DFT results

- FeSi-type ruthenium monosilicide in P213, biaxial ε_∥ = -1.5%, (001) plane: PBE0 (remark: doubtful: the step to a band edge, which was taken from another method's bands, may not hold here) calculated band gap 1.31 eV [experiment: unstrained RuSi (P213): band gap = 0.26 eV (electrical transport)]